formula  symmetry  method  result  experiment
In2Te3  Imm2  r2SCAN0  lattice constant a 4.394 Å; lattice constant b 13.274 Å; lattice constant c 6.312 Å  -
As2LiSn2  R-3m  B3LYP  lattice constant a 4.058 Å; lattice constant c 27.098 Å  -
pyrophanite (MnO3Ti)  R-3  r2SCAN+rVV10  lattice constant a 5.106 Å; lattice constant c 14.146 Å  a = 5.155, c = 14.18 Å (pyrophanite, ilmenite type, 298 K, X-ray diffraction)
Co3S4  Fd-3m  optB86b-vdW  lattice constant a 9.246 Å  a = 9.401 Å (linnaeite, spinel type, 298 K, X-ray diffraction)
CsTe3TmZn  Cmcm  HSEsol  lattice constant a 4.329 Å; lattice constant b 16.835 Å; lattice constant c 11.434 Å  a = 4.347, b = 16.712, c = 11.516 Å (153 K, diffraction, on the paper's own axes)
A15 Nb3Pb  -  vdW-DF-cx  lattice constant a 5.315 Å  a = 5.27 Å (Cr3Si type)
rock-salt ILi  -  HSEsol  lattice constant a 5.928 Å  a = 6.012 Å (300 K)
Br2Zn  I4_1/acd  optB86b-vdW  lattice constant a 11.223 Å; lattice constant c 21.957 Å  a = 11.389, c = 21.773 Å (diffraction)